Computed values

When zircon-type HfSiO4 (+3.6% [100] uniaxial strain) is calculated with revPBE, the theoretical minimum vertical band gap is 5.453 eV. We ran HSE06@PBE on Na2Li2TeSe3 (P3m1, trigonal) and found that its theoretical minimum vertical band gap is 0.767 eV. When Ge3Si3N8 (Cc) (at 20 GPa) is calculated with r²SCAN+D3(BJ), the theoretical minimum vertical band gap is 4.923 eV. We ran PBE0 on Sn7Si (P3m1, trigonal) ((10-10) plane strained biaxially by +1.5%) and found that its theoretical minimum vertical band gap is 0.304 eV. We ran HSE06@PBE on LaY3O6 (R3, rhombohedral) ((0001) plane strained biaxially by -1%) and found that its theoretical minimum vertical band gap is 6.446 eV. When ScPb2BiO6 (P4/mmm, tetragonal) is calculated with DFT-HSE06, the theoretical minimum vertical band gap is 1.114 eV. We ran PBE0@PBE on GeF2 (Pnma, orthorhombic) ((001) plane strained biaxially by +1.5%) and found that its theoretical minimum vertical band gap is 6.318 eV. We ran HSE06@PBE on In3Ga4AlTe8 (P3m1, trigonal) and found that its theoretical minimum vertical band gap is 0.958 eV. We ran HSE06@PBE on CuAu-ordered Ga2PAs (P-4m2) (+1.6% biaxial strain in the (001) plane, other dimensions held) and found that its theoretical minimum vertical band gap is 1.269 eV. Experiment gives GaP0.5As0.5 (alloy, F-43m) a smallest direct gap of 2.04 eV (polycrystal, 1e+17 carriers per cm³, 300 K, electroreflectance). When Pb2ZrTiO6 (P4mm, tetragonal) (-1% [001] uniaxial strain) is calculated with HSE03, the theoretical minimum vertical band gap is 3.925 eV. We ran SCAN on SnI4 (P-43m, cubic) and found that its theoretical minimum vertical band gap is 1.205 eV. In the lab, SnI4 (Pa-3) shows an optical gap of 2.6 eV (film, UV-vis absorption). When BiTaO4 (Cmmm, orthorhombic) is calculated with HSE03, the theoretical minimum vertical band gap is 2.613 eV. In the lab, BiTaO4 (P-1) shows a band gap of 3.06 eV (powder, UV-vis diffuse reflectance). When tetragonal LaOBiS2 is calculated with DFT-HSE06, the theoretical minimum vertical band gap is 1.315 eV. Experimentally, it has a band gap of 1.1 eV (layered BiS2-type, ceramic, 300 K, ultraviolet photoemission). We ran DFT-PBE on KNaPdH4 (I-4m2, tetragonal) (lattice fixed to that of NaAgPdH4) and found that its theoretical minimum vertical band gap is 2.531 eV. We ran DFT-PBE on CaZn3Te4 (Amm2, orthorhombic) and found that its theoretical minimum vertical band gap is 1.084 eV. When Na4MgTe2Cl2 (I4/mmm, tetragonal) (-1.5% [110] uniaxial strain) is calculated with DFT-HSE06 (remark: doubtful: the step to a band edge, which was taken from another method's bands, may not hold here), the theoretical minimum vertical band gap is 1.980 eV.